Relaxed structures from a DFT study of Ag on Al's site in AlF3 (R-3c)

They can include metastable forms and reference structures, such as a clean host or a free molecule. Learned potentials proposed many of the starting structures, and made any amorphous part.

A periodic cell (1 Ag, 15 Al and 48 F atoms, charge -2), relaxed in r2SCAN with forces of up to 0.24 eV/Å left:
64
Lattice="-4.884 -8.4593 0 -9.768 0 0 -4.884 -2.8198 -8.323" pbc="T T T"
Ag -9.778 -11.272 -8.313
F -14.259 -9.888 -7.255
F -11.152 -8.152 -7.323
F -16.08 -8.082 -7.255
F -13.608 -7.411 -7.258
F -6.895 -5.587 -7.326
F -11.239 -3.18 -7.318
F -8.746 -7.21 -7.226
F -11.636 -5.734 -7.229
F -8.91 -3.977 -7.237
F -8.872 -9.601 -7.09
F -13.635 -4.42 -7.101
F -6.787 -2.885 -7.091
Al -14.649 -8.46 -6.251
Al -9.716 -8.425 -6.225
Al -12.201 -4.286 -6.226
Al -7.378 -4.208 -6.227
F -5.857 -4.552 -5.26
F -12.658 -2.798 -5.255
F -10.773 -9.563 -5.248
F -15.691 -9.484 -5.219
F -13.236 -8.851 -5.223
F -15.015 -7.041 -5.224
F -10.239 -7.028 -5.201
F -8.331 -5.359 -5.207
F -10.731 -4.537 -5.202
F -8.36 -8.657 -4.988
F -13.081 -5.342 -4.989
F -7.851 -2.918 -4.988
Al -14.651 -5.639 -4.166
Al -9.767 -5.641 -4.161
Al -12.206 -1.41 -4.162
Al -7.323 -1.411 -4.163
F -11.685 -8.367 -3.33
F -6.455 -5.936 -3.345
F -11.17 -2.619 -3.331
F -6.871 -8.482 -3.068
F -13.675 -6.724 -3.072
F -8.803 -6.744 -3.122
F -11.204 -5.924 -3.118
F -9.293 -4.254 -3.123
F -4.516 -4.238 -3.105
F -6.293 -2.43 -3.103
F -3.838 -1.796 -3.107
F -8.756 -1.717 -3.077
Al -12.161 -7.072 -2.096
Al -7.33 -6.992 -2.102
Al -9.81 -2.855 -2.098
Al -4.881 -2.82 -2.076
F -12.77 -8.384 -1.229
F -5.887 -6.851 -1.241
F -10.642 -1.676 -1.228
F -10.628 -7.31 -1.089
F -7.892 -5.548 -1.095
F -10.784 -4.068 -1.099
F -5.919 -3.871 -1.067
F -3.45 -3.196 -1.071
F -5.272 -1.392 -1.072
F -8.29 -8.1 -1.008
F -12.639 -5.688 -1.001
F -8.372 -3.132 -1.004
Al -12.207 -4.229 -0.002
Al -7.321 -4.231 -0.001
Al -4.881 -0.001 -0.002

A periodic cell (1 Ag, 15 Al and 48 F atoms, atomic moments summing to 2 μB), relaxed in r2SCAN with forces of up to 0.13 eV/Å left:
64
Lattice="-4.884 -8.4593 0 -9.768 0 0 -4.884 -2.8198 -8.323" pbc="T T T"
F -14.253 -9.881 -7.27
F -11.162 -8.156 -7.326
F -16.08 -8.093 -7.269
F -13.618 -7.404 -7.271
F -6.889 -5.591 -7.326
F -11.245 -3.174 -7.326
F -9.071 -9.759 -7.174
F -8.748 -7.312 -7.241
F -11.725 -5.685 -7.24
F -13.68 -4.179 -7.174
F -8.825 -3.921 -7.243
F -6.543 -2.978 -7.171
Al -14.65 -8.459 -6.243
Al -9.759 -8.414 -6.213
Al -12.171 -4.258 -6.212
Al -7.366 -4.247 -6.213
F -10.783 -9.55 -5.242
F -15.679 -9.507 -5.207
F -13.226 -8.826 -5.208
F -15.044 -7.043 -5.209
F -10.257 -7.024 -5.201
F -8.32 -5.373 -5.201
F -5.87 -4.565 -5.242
F -10.719 -4.521 -5.2
F -12.643 -2.803 -5.243
F -8.352 -8.72 -5.108
F -13.142 -5.322 -5.108
F -7.805 -2.876 -5.107
Al -14.65 -5.64 -4.163
Al -9.766 -5.639 -4.163
Al -12.207 -1.41 -4.163
Al -7.324 -1.41 -4.163
F -11.727 -8.403 -3.219
F -6.391 -5.958 -3.218
F -11.179 -2.558 -3.217
F -6.888 -8.476 -3.083
F -8.813 -6.758 -3.125
F -13.662 -6.715 -3.084
F -11.211 -5.906 -3.124
F -9.274 -4.255 -3.124
F -4.488 -4.236 -3.117
F -6.305 -2.454 -3.118
F -3.853 -1.772 -3.119
F -8.749 -1.729 -3.083
Al -12.166 -7.033 -2.113
Al -7.36 -7.022 -2.113
Al -9.772 -2.865 -2.112
Al -4.881 -2.82 -2.083
F -12.99 -8.301 -1.154
F -5.853 -7.1 -1.15
F -10.46 -1.52 -1.151
F -10.707 -7.358 -1.083
F -7.806 -5.594 -1.084
F -10.783 -3.967 -1.083
F -5.914 -3.875 -1.055
F -3.451 -3.186 -1.056
F -5.279 -1.398 -1.056
F -8.286 -8.105 -0.999
F -12.642 -5.689 -0.999
F -8.37 -3.123 -0.998
Al -12.207 -4.23 -0.001
Al -7.324 -4.23 -0.001
Ag -9.766 0 0
Al -4.882 0 -0.001

A periodic cell (1 Ag, 15 Al and 48 F atoms, charge +2), relaxed in r2SCAN with forces of up to 0.26 eV/Å left:
64
Lattice="-4.884 -8.4593 0 -9.768 0 0 -4.884 -2.8198 -8.323" pbc="T T T"
F -14.267 -9.883 -7.276
F -11.151 -8.169 -7.336
F -16.076 -8.078 -7.275
F -13.61 -7.412 -7.276
F -8.76 -7.376 -7.258
F -11.772 -5.648 -7.252
F -6.885 -5.574 -7.336
F -8.77 -3.898 -7.251
F -11.26 -3.174 -7.331
F -9.073 -9.861 -7.206
F -13.765 -4.126 -7.212
F -6.448 -2.935 -7.203
Al -14.65 -8.459 -6.238
Al -9.804 -8.368 -6.185
Al -7.388 -4.309 -6.184
Al -12.11 -4.243 -6.186
F -15.685 -9.513 -5.202
F -10.774 -9.528 -5.229
F -13.221 -8.823 -5.196
F -8.364 -8.772 -5.188
F -15.051 -7.038 -5.197
F -10.296 -7.004 -5.192
F -8.32 -5.421 -5.194
F -13.187 -5.29 -5.198
F -5.896 -4.573 -5.23
F -10.682 -4.5 -5.194
F -7.757 -2.859 -5.188
F -12.628 -2.819 -5.233
Al -14.649 -5.64 -4.162
Al -9.767 -5.639 -4.162
Al -12.208 -1.41 -4.163
Al -7.323 -1.41 -4.163
F -6.905 -8.461 -3.092
F -11.774 -8.42 -3.137
F -8.85 -6.781 -3.132
F -13.636 -6.707 -3.096
F -6.346 -5.99 -3.129
F -11.213 -5.859 -3.131
F -9.235 -4.275 -3.133
F -4.48 -4.241 -3.128
F -11.167 -2.506 -3.137
F -6.31 -2.455 -3.129
F -8.756 -1.751 -3.096
F -3.847 -1.765 -3.123
Al -12.145 -6.97 -2.14
Al -7.423 -7.035 -2.14
Al -9.728 -2.912 -2.14
Al -4.881 -2.821 -2.087
F -13.08 -8.347 -1.123
F -10.761 -7.383 -1.075
F -5.769 -7.154 -1.114
F -7.76 -5.63 -1.074
F -10.772 -3.902 -1.067
F -10.456 -1.417 -1.119
F -8.271 -8.107 -0.995
F -12.648 -5.705 -0.989
F -5.923 -3.866 -1.049
F -3.455 -3.201 -1.049
F -8.38 -3.109 -0.99
F -5.264 -1.396 -1.048
Ag -14.647 -8.454 -0.004
Al -12.208 -4.23 -0.002
Al -7.324 -4.23 -0.001
Al -4.881 0 -0.001

A periodic cell (1 Ag, 15 Al and 48 F atoms, charge -4), relaxed in r2SCAN with forces of up to 0.19 eV/Å left:
64
Lattice="-4.884 -8.4593 0 -9.768 0 0 -4.884 -2.8198 -8.323" pbc="T T T"
Ag -14.127 -3.78 -7.696
F -14.22 -9.741 -7.5
F -7.009 -5.543 -7.499
F -11.153 -8.177 -7.362
F -9.056 -9.733 -7.269
F -13.572 -7.338 -7.315
F -8.733 -7.304 -7.333
F -11.486 -5.771 -7.341
F -8.727 -3.937 -7.325
F -11.029 -3.095 -7.269
F -16.012 -7.959 -7.187
F -6.526 -2.924 -7.071
Al -12.264 -4.267 -6.372
Al -14.545 -8.471 -6.287
Al -9.697 -8.516 -6.322
Al -7.334 -4.068 -6.116
F -5.817 -5.084 -5.555
F -13.062 -8.81 -5.405
F -8.496 -2.617 -5.446
F -15.606 -9.552 -5.31
F -10.707 -9.568 -5.242
F -8.273 -8.723 -5.153
F -10.135 -7.083 -5.249
F -8.326 -5.309 -5.242
F -10.757 -4.608 -5.25
F -12.569 -2.805 -5.162
F -13.035 -5.463 -5.057
F -14.865 -7.264 -5.022
F -6.735 -3.349 -4.496
Al -7.323 -1.594 -4.317
Al -17.015 -9.865 -4.216
Al -14.594 -5.664 -4.232
Al -9.751 -5.654 -4.213
F -11.87 -8.304 -3.459
F -4.589 -4.082 -3.364
F -6.339 -5.922 -3.268
F -11.131 -2.574 -3.284
F -6.812 -8.459 -3.192
F -8.694 -6.717 -3.165
F -9.308 -4.251 -3.166
F -8.709 -1.762 -3.175
F -11.133 -5.973 -3.123
F -3.765 -1.708 -3.097
F -13.647 -6.482 -2.957
F -6.254 -2.002 -2.834
Al -12.174 -7.139 -2.135
Al -7.205 -7.038 -2.101
Al -9.746 -2.802 -2.127
Al -4.849 -2.793 -2.146
F -13.018 -8.286 -1.269
F -3.399 -3.384 -1.272
F -10.436 -1.5 -1.284
F -10.625 -7.548 -1.236
F -5.835 -7.171 -1.158
F -5.857 -3.951 -1.193
F -8.264 -3.202 -1.154
F -8.244 -8.135 -1.097
F -7.788 -5.604 -1.103
F -10.697 -3.976 -1.094
F -12.397 -5.749 -0.942
F -5.079 -1.537 -0.915
Al -7.253 -4.229 -0.056
Al -12.153 -4.219 -0.034
Al -4.777 -0.023 -0.026

A periodic cell (1 Ag, 15 Al and 48 F atoms, charge -3, atomic moments summing to 0.6 μB), relaxed in r2SCAN with forces of up to 0.14 eV/Å left:
64
Lattice="-4.884 -8.4593 0 -9.768 0 0 -4.884 -2.8198 -8.323" pbc="T T T"
Ag -14.104 -3.613 -7.697
F -14.248 -9.761 -7.492
F -7.016 -5.551 -7.487
F -11.156 -8.128 -7.342
F -13.591 -7.331 -7.316
F -8.74 -7.326 -7.332
F -11.633 -5.684 -7.348
F -8.747 -3.933 -7.316
F -11.088 -3.134 -7.308
F -9.076 -9.757 -7.239
F -16.025 -7.975 -7.191
F -6.499 -2.955 -7.079
Al -14.559 -8.479 -6.287
Al -9.704 -8.503 -6.303
Al -12.15 -4.246 -6.303
Al -7.348 -4.069 -6.115
F -5.73 -5.023 -5.621
F -8.49 -2.621 -5.451
F -13.078 -8.811 -5.401
F -15.615 -9.565 -5.306
F -10.715 -9.566 -5.242
F -8.275 -8.734 -5.151
F -10.134 -7.07 -5.245
F -13.066 -5.381 -5.172
F -8.298 -5.324 -5.23
F -10.716 -4.601 -5.24
F -12.576 -2.818 -5.217
F -14.876 -7.241 -5.049
F -6.727 -3.365 -4.505
Al -7.331 -1.6 -4.31
Al -17.017 -9.864 -4.21
Al -14.602 -5.657 -4.246
Al -9.713 -5.675 -4.185
F -11.882 -8.327 -3.444
F -4.583 -4.095 -3.362
F -6.334 -5.927 -3.287
F -11.148 -2.585 -3.28
F -6.794 -8.474 -3.179
F -8.679 -6.743 -3.156
F -8.719 -1.78 -3.168
F -11.127 -5.98 -3.134
F -9.285 -4.264 -3.149
F -3.769 -1.729 -3.12
F -13.613 -6.489 -3.018
F -6.262 -2.022 -2.833
Al -12.169 -7.143 -2.139
Al -7.186 -7.048 -2.1
Al -9.757 -2.825 -2.131
Al -4.851 -2.801 -2.146
F -3.406 -3.386 -1.267
F -12.995 -8.3 -1.23
F -10.621 -7.553 -1.24
F -5.808 -7.167 -1.158
F -5.873 -3.929 -1.163
F -10.383 -1.534 -1.227
F -8.225 -8.14 -1.089
F -7.782 -5.605 -1.109
F -10.704 -3.992 -1.091
F -8.297 -3.162 -1.087
F -12.417 -5.766 -0.949
F -5.079 -1.535 -0.921
Al -7.273 -4.243 -0.062
Al -12.163 -4.229 -0.036
Al -4.769 -0.024 -0.044

A periodic cell (1 Ag, 15 Al and 48 F atoms, charge -1, atomic moments summing to 1 μB), relaxed in r2SCAN with forces of up to 0.33 eV/Å left:
64
Lattice="-4.884 -8.4593 0 -9.768 0 0 -4.884 -2.8198 -8.323" pbc="T T T"
F -14.252 -9.885 -7.271
F -16.083 -8.095 -7.266
F -11.15 -8.144 -7.323
F -13.615 -7.412 -7.27
F -6.869 -5.599 -7.332
F -8.829 -3.932 -7.254
F -11.226 -3.187 -7.318
F -8.74 -7.221 -7.221
F -11.693 -5.709 -7.239
F -6.564 -2.993 -7.171
F -8.957 -9.631 -7.109
F -13.642 -4.262 -7.144
Al -14.651 -8.462 -6.251
Al -9.718 -8.403 -6.213
Al -12.187 -4.273 -6.217
Al -7.349 -4.237 -6.234
F -12.655 -2.796 -5.261
F -15.686 -9.497 -5.22
F -10.776 -9.534 -5.232
F -13.233 -8.835 -5.214
F -15.032 -7.043 -5.222
F -10.251 -7.021 -5.198
F -8.32 -5.358 -5.214
F -5.857 -4.565 -5.25
F -10.725 -4.537 -5.206
F -13.111 -5.337 -5.054
F -7.8 -2.884 -5.097
F -8.351 -8.663 -5.017
Al -14.649 -5.643 -4.167
Al -9.762 -5.643 -4.167
Al -12.207 -1.414 -4.167
Al -7.322 -1.415 -4.168
F -6.418 -5.952 -3.281
F -11.178 -2.621 -3.315
F -11.73 -8.404 -3.237
F -6.873 -8.492 -3.071
F -8.802 -6.751 -3.128
F -13.671 -6.723 -3.086
F -11.206 -5.928 -3.122
F -9.275 -4.265 -3.136
F -4.497 -4.245 -3.112
F -6.296 -2.451 -3.119
F -8.753 -1.751 -3.1
F -3.843 -1.79 -3.112
Al -12.177 -7.046 -2.103
Al -7.34 -7.014 -2.115
Al -9.81 -2.885 -2.121
Al -4.878 -2.826 -2.083
F -12.962 -8.294 -1.169
F -5.884 -7.025 -1.19
F -10.574 -1.661 -1.224
F -10.701 -7.357 -1.081
F -7.837 -5.577 -1.096
F -10.791 -4.067 -1.113
F -5.915 -3.874 -1.064
F -3.446 -3.193 -1.068
F -5.277 -1.402 -1.063
F -8.304 -8.101 -1.018
F -12.662 -5.69 -1.002
F -8.378 -3.141 -1.009
Al -12.207 -4.234 -0.005
Al -7.322 -4.234 -0.006
Al -4.88 -0.004 -0.005
Ag -0.008 -0.002 -0.003

A periodic cell (1 Ag, 15 Al and 48 F atoms, charge +1, atomic moments summing to 1 μB), relaxed in r2SCAN with forces of up to 0.17 eV/Å left:
64
Lattice="-4.884 -8.4593 0 -9.768 0 0 -4.884 -2.8198 -8.323" pbc="T T T"
F -14.259 -9.887 -7.279
F -11.148 -8.152 -7.33
F -16.081 -8.094 -7.275
F -13.614 -7.419 -7.281
F -11.765 -5.661 -7.254
F -6.86 -5.58 -7.347
F -8.766 -3.903 -7.263
F -11.246 -3.182 -7.336
F -9.051 -9.763 -7.165
F -8.741 -7.305 -7.235
F -13.724 -4.141 -7.211
F -6.438 -2.951 -7.213
Al -14.65 -8.464 -6.246
Al -9.759 -8.392 -6.204
Al -7.36 -4.293 -6.21
Al -12.145 -4.245 -6.204
F -12.647 -2.803 -5.26
F -15.677 -9.513 -5.207
F -10.776 -9.525 -5.228
F -13.223 -8.827 -5.206
F -15.045 -7.042 -5.211
F -10.276 -7.015 -5.198
F -8.314 -5.395 -5.203
F -13.164 -5.303 -5.156
F -5.874 -4.569 -5.244
F -10.701 -4.514 -5.206
F -7.751 -2.861 -5.19
F -8.346 -8.716 -5.117
Al -14.648 -5.644 -4.168
Al -9.764 -5.644 -4.167
Al -12.206 -1.414 -4.168
Al -7.322 -1.415 -4.168
F -6.365 -5.986 -3.18
F -11.183 -2.572 -3.219
F -6.88 -8.485 -3.075
F -11.775 -8.427 -3.148
F -8.826 -6.773 -3.128
F -13.655 -6.72 -3.092
F -11.215 -5.891 -3.131
F -9.252 -4.272 -3.136
F -4.484 -4.247 -3.124
F -6.306 -2.463 -3.131
F -8.752 -1.764 -3.11
F -3.851 -1.775 -3.128
Al -12.168 -6.995 -2.126
Al -7.382 -7.043 -2.131
Al -9.771 -2.895 -2.131
Al -4.878 -2.825 -2.09
F -10.469 -1.526 -1.17
F -13.088 -8.335 -1.124
F -10.762 -7.384 -1.072
F -5.803 -7.148 -1.124
F -7.763 -5.628 -1.079
F -10.789 -3.982 -1.099
F -5.914 -3.87 -1.054
F -3.448 -3.195 -1.06
F -5.269 -1.401 -1.056
F -8.281 -8.106 -0.999
F -12.668 -5.708 -0.988
F -8.38 -3.138 -1.005
Al -12.206 -4.234 -0.005
Al -7.322 -4.234 -0.006
Ag -9.759 -0.006 -0.003
Al -4.88 -0.004 -0.006

A periodic cell (1 Ag, 15 Al and 48 F atoms, charge -4), relaxed in r2SCAN with forces of up to 0.15 eV/Å left:
64
Lattice="-4.884 -8.4593 0 -9.768 0 0 -4.884 -2.8198 -8.323" pbc="T T T"
F -16 -8.199 -7.351
F -11.181 -8.166 -7.253
F -6.837 -5.704 -7.277
F -8.833 -4.054 -7.282
F -11.201 -3.252 -7.287
F -14.222 -10.02 -7.238
F -13.55 -7.534 -7.219
F -11.843 -5.749 -7.217
F -13.713 -4.072 -7.153
F -8.992 -9.816 -7.105
F -8.571 -7.408 -7.127
F -6.531 -3.078 -7.139
Al -14.621 -8.549 -6.279
Al -9.716 -8.531 -6.259
Al -12.308 -4.307 -6.281
Al -7.298 -4.265 -6.258
F -15.742 -9.55 -5.275
F -10.869 -9.549 -5.334
F -15.033 -7.117 -5.273
F -10.172 -7.085 -5.209
F -8.323 -5.358 -5.212
F -10.787 -4.646 -5.201
F -5.859 -4.615 -5.198
F -12.622 -2.894 -5.181
F -13.304 -8.934 -5.129
F -13.181 -5.373 -5.073
F -7.823 -2.939 -5.071
F -8.449 -8.853 -4.986
Al -14.671 -5.739 -4.153
Al -7.284 -1.474 -4.173
Al -9.742 -5.69 -4.144
Al -12.228 -1.516 -4.116
F -6.442 -6.09 -3.388
F -11.683 -8.447 -3.268
F -11.064 -2.616 -3.297
F -6.033 -2.353 -3.34
F -6.923 -8.575 -3.162
F -13.591 -6.825 -3.184
F -8.769 -6.778 -3.115
F -11.187 -6.015 -3.101
F -9.303 -4.286 -3.104
F -4.475 -4.409 -3.01
F -3.767 -1.98 -3.01
F -8.593 -1.85 -3.001
Al -12.184 -7.156 -2.071
Al -7.231 -7.1 -1.989
F -6.696 -3.97 -1.964
Al -5.004 -3.036 -1.966
Al -9.768 -2.855 -2.014
F -12.91 -8.365 -1.137
F -8.425 -8.283 -1.095
F -10.767 -4.098 -1.114
F -3.3 -3.218 -1.087
F -10.479 -1.608 -1.146
F -5.399 -1.474 -1.103
F -10.691 -7.388 -1.04
F -12.619 -5.726 -1.027
F -8.031 -5.694 -0.99
F -8.504 -3.165 -0.803
Ag -5.345 -7.537 -0.665
F -5.351 -3.763 -0.333
Al -7.197 -4.291 -0.161
Al -12.162 -4.285 -0.014
Al -4.898 -0.116 -0.021

The host's own cell (AlF3), relaxed in HSE06 with the lattice held:
{"group": "R-3c", "cell": {"a": 4.884, "c": 12.484}, "sites": [["Al", "6b", 0, 0, 0], ["F", "18e", 0, 0.4171, 0.25]]}

A periodic cell (1 Ag, 15 Al and 48 F atoms, charge +2), relaxed in HSE06 with forces of up to 0.16 eV/Å left:
64
Lattice="-4.884 -8.4593 0 -9.768 0 0 -4.884 -2.8198 -8.323" pbc="T T T"
F -14.293 -9.885 -7.277
F -11.133 -8.158 -7.34
F -16.064 -8.057 -7.278
F -13.595 -7.437 -7.279
F -6.902 -5.565 -7.339
F -11.263 -3.197 -7.34
F -9.079 -9.907 -7.243
F -8.743 -7.397 -7.244
F -11.799 -5.648 -7.242
F -13.802 -4.101 -7.245
F -8.755 -3.874 -7.243
F -6.409 -2.912 -7.238
Al -14.65 -8.459 -6.24
Al -9.803 -8.357 -6.173
Al -7.394 -4.313 -6.173
Al -12.1 -4.249 -6.173
F -15.695 -9.491 -5.198
F -10.786 -9.52 -5.246
F -13.233 -8.849 -5.199
F -8.383 -8.785 -5.179
F -15.02 -7.037 -5.2
F -10.303 -6.995 -5.193
F -8.323 -5.427 -5.192
F -13.181 -5.264 -5.178
F -5.896 -4.582 -5.244
F -10.671 -4.496 -5.193
F -7.735 -2.869 -5.178
F -12.615 -2.816 -5.246
Al -14.65 -5.64 -4.163
Al -9.766 -5.639 -4.163
Al -12.208 -1.41 -4.163
Al -7.324 -1.41 -4.163
F -6.916 -8.463 -3.079
F -11.796 -8.41 -3.148
F -8.862 -6.782 -3.133
F -13.635 -6.696 -3.081
F -6.35 -6.015 -3.147
F -11.208 -5.851 -3.133
F -9.229 -4.284 -3.133
F -4.511 -4.242 -3.126
F -11.149 -2.494 -3.146
F -6.298 -2.43 -3.126
F -8.746 -1.759 -3.08
F -3.837 -1.789 -3.127
Al -12.137 -6.966 -2.153
Al -7.432 -7.03 -2.153
Al -9.728 -2.922 -2.152
Al -4.882 -2.82 -2.086
F -13.122 -8.368 -1.088
F -10.776 -7.405 -1.082
F -5.73 -7.179 -1.08
F -7.733 -5.631 -1.083
F -10.788 -3.882 -1.081
F -10.453 -1.371 -1.082
F -8.269 -8.082 -0.985
F -12.629 -5.714 -0.987
F -5.936 -3.843 -1.047
F -3.467 -3.223 -1.048
F -8.398 -3.122 -0.986
F -5.239 -1.394 -1.048
Al -12.208 -4.23 -0.001
Al -7.324 -4.23 -0.001
Ag -9.766 -0.002 0.001
Al -4.882 0 -0.001

A periodic cell (1 Ag, 15 Al and 48 F atoms, charge +1, net moment 1 μB), relaxed in HSE06:
64
Lattice="-4.884 -8.4593 0 -9.768 0 0 -4.884 -2.8198 -8.323" pbc="T T T"
F -14.28 -9.888 -7.281
F -16.069 -8.073 -7.276
F -11.135 -8.135 -7.33
F -13.603 -7.438 -7.283
F -11.792 -5.658 -7.252
F -6.88 -5.574 -7.346
F -8.758 -3.885 -7.258
F -11.242 -3.2 -7.337
F -9.083 -9.765 -7.172
F -8.728 -7.322 -7.232
F -13.73 -4.094 -7.232
F -6.414 -2.968 -7.238
Al -14.649 -8.464 -6.246
Al -9.756 -8.39 -6.198
Al -7.368 -4.292 -6.202
Al -12.142 -4.248 -6.199
F -5.881 -4.583 -5.251
F -12.635 -2.801 -5.268
F -15.689 -9.494 -5.209
F -10.785 -9.513 -5.231
F -13.233 -8.847 -5.207
F -15.02 -7.041 -5.211
F -10.263 -7.012 -5.198
F -8.321 -5.386 -5.202
F -13.173 -5.281 -5.155
F -10.707 -4.526 -5.206
F -7.732 -2.866 -5.181
F -8.357 -8.73 -5.108
Al -14.648 -5.644 -4.168
Al -9.764 -5.644 -4.168
Al -12.206 -1.415 -4.168
Al -7.322 -1.414 -4.168
F -11.795 -8.422 -3.154
F -6.355 -6.007 -3.18
F -11.17 -2.558 -3.227
F -6.893 -8.487 -3.067
F -8.82 -6.762 -3.129
F -13.647 -6.705 -3.084
F -11.207 -5.902 -3.133
F -9.265 -4.276 -3.137
F -4.508 -4.247 -3.124
F -6.295 -2.441 -3.128
F -8.743 -1.775 -3.104
F -3.839 -1.795 -3.126
Al -12.159 -6.996 -2.133
Al -7.385 -7.04 -2.136
Al -9.772 -2.898 -2.137
Al -4.878 -2.824 -2.089
F -10.445 -1.523 -1.163
F -13.114 -8.319 -1.097
F -10.77 -7.403 -1.077
F -5.797 -7.194 -1.103
F -7.735 -5.63 -1.083
F -10.8 -3.966 -1.103
F -5.925 -3.85 -1.052
F -3.459 -3.215 -1.059
F -5.247 -1.4 -1.054
F -8.286 -8.089 -0.998
F -12.648 -5.714 -0.989
F -8.392 -3.154 -1.005
Al -12.206 -4.234 -0.006
Al -7.322 -4.234 -0.006
Ag -9.764 -0.005 -0.006
Al -4.88 -0.004 -0.006

A periodic cell (1 Ag, 15 Al and 48 F atoms, net moment 2 μB), relaxed in HSE06 with forces of up to 0.19 eV/Å left:
64
Lattice="-4.884 -8.4593 0 -9.768 0 0 -4.884 -2.8198 -8.323" pbc="T T T"
F -14.267 -9.882 -7.27
F -16.074 -8.081 -7.27
F -11.153 -8.146 -7.327
F -13.611 -7.418 -7.272
F -6.902 -5.588 -7.327
F -11.243 -3.187 -7.328
F -9.114 -9.766 -7.18
F -8.741 -7.325 -7.243
F -11.738 -5.687 -7.241
F -13.665 -4.141 -7.18
F -8.819 -3.909 -7.242
F -6.517 -3.012 -7.178
Al -14.65 -8.459 -6.243
Al -9.756 -8.413 -6.21
Al -12.172 -4.261 -6.211
Al -7.369 -4.245 -6.21
F -15.686 -9.494 -5.207
F -10.79 -9.54 -5.246
F -13.235 -8.84 -5.208
F -15.027 -7.043 -5.209
F -10.243 -7.025 -5.2
F -8.327 -5.36 -5.2
F -5.876 -4.576 -5.245
F -10.727 -4.533 -5.2
F -12.63 -2.801 -5.247
F -8.359 -8.734 -5.106
F -13.148 -5.309 -5.105
F -7.79 -2.874 -5.105
Al -14.65 -5.64 -4.163
Al -9.766 -5.64 -4.162
Al -12.208 -1.41 -4.163
Al -7.324 -1.41 -4.163
F -11.742 -8.405 -3.22
F -6.383 -5.969 -3.22
F -11.173 -2.546 -3.22
F -6.901 -8.478 -3.078
F -13.656 -6.702 -3.08
F -8.805 -6.746 -3.125
F -11.205 -5.919 -3.125
F -9.288 -4.254 -3.125
F -4.505 -4.236 -3.116
F -6.297 -2.439 -3.117
F -3.845 -1.786 -3.119
F -8.742 -1.739 -3.079
Al -12.163 -7.035 -2.115
Al -7.359 -7.018 -2.115
Al -9.775 -2.866 -2.115
Al -4.882 -2.82 -2.082
F -13.015 -8.267 -1.147
F -10.712 -7.371 -1.083
F -5.867 -7.138 -1.146
F -7.793 -5.592 -1.085
F -10.791 -3.955 -1.083
F -5.92 -3.862 -1.053
F -3.458 -3.198 -1.055
F -10.418 -1.513 -1.146
F -5.264 -1.397 -1.056
F -8.289 -8.093 -0.998
F -12.63 -5.691 -0.999
F -8.378 -3.133 -0.999
Al -12.208 -4.23 -0.001
Al -7.324 -4.23 -0.001
Ag -9.765 -0.001 -0.002
Al -4.882 0 -0.001

A periodic cell (1 Ag, 15 Al and 48 F atoms, charge -1, net moment 1 μB), relaxed in HSE06:
64
Lattice="-4.884 -8.4593 0 -9.768 0 0 -4.884 -2.8198 -8.323" pbc="T T T"
F -14.267 -9.886 -7.27
F -16.077 -8.086 -7.267
F -11.145 -8.136 -7.329
F -13.607 -7.424 -7.268
F -6.88 -5.597 -7.335
F -8.826 -3.921 -7.25
F -11.226 -3.198 -7.329
F -8.735 -7.232 -7.226
F -11.703 -5.712 -7.238
F -6.545 -3.011 -7.168
F -8.983 -9.638 -7.107
F -13.635 -4.234 -7.147
Al -14.651 -8.462 -6.251
Al -9.72 -8.404 -6.213
Al -12.189 -4.273 -6.22
Al -7.349 -4.237 -6.233
F -5.861 -4.578 -5.252
F -12.644 -2.792 -5.266
F -15.692 -9.484 -5.22
F -10.791 -9.528 -5.242
F -13.242 -8.85 -5.214
F -15.015 -7.043 -5.222
F -10.244 -7.021 -5.2
F -8.324 -5.347 -5.211
F -10.732 -4.544 -5.206
F -13.12 -5.326 -5.058
F -7.788 -2.883 -5.096
F -8.357 -8.674 -5.016
Al -14.648 -5.644 -4.167
Al -9.764 -5.644 -4.167
Al -12.206 -1.414 -4.167
Al -7.322 -1.414 -4.167
F -6.409 -5.961 -3.277
F -11.171 -2.613 -3.318
F -11.74 -8.404 -3.238
F -6.885 -8.495 -3.068
F -13.668 -6.71 -3.083
F -8.796 -6.743 -3.128
F -11.204 -5.94 -3.123
F -9.284 -4.266 -3.135
F -4.514 -4.244 -3.112
F -6.288 -2.437 -3.12
F -8.738 -1.759 -3.091
F -3.837 -1.803 -3.114
Al -12.179 -7.05 -2.102
Al -7.339 -7.015 -2.113
Al -9.81 -2.884 -2.121
Al -4.878 -2.825 -2.083
F -12.983 -8.276 -1.168
F -5.893 -7.053 -1.187
F -10.546 -1.651 -1.225
F -10.703 -7.367 -1.084
F -7.826 -5.575 -1.096
F -10.794 -4.057 -1.109
F -5.922 -3.862 -1.065
F -3.452 -3.201 -1.067
F -5.262 -1.402 -1.063
F -8.303 -8.089 -1.006
F -12.649 -5.691 -0.999
F -8.384 -3.151 -1.005
Al -12.206 -4.234 -0.006
Al -7.322 -4.234 -0.005
Ag -9.767 -0.003 -0.004
Al -4.88 -0.004 -0.005
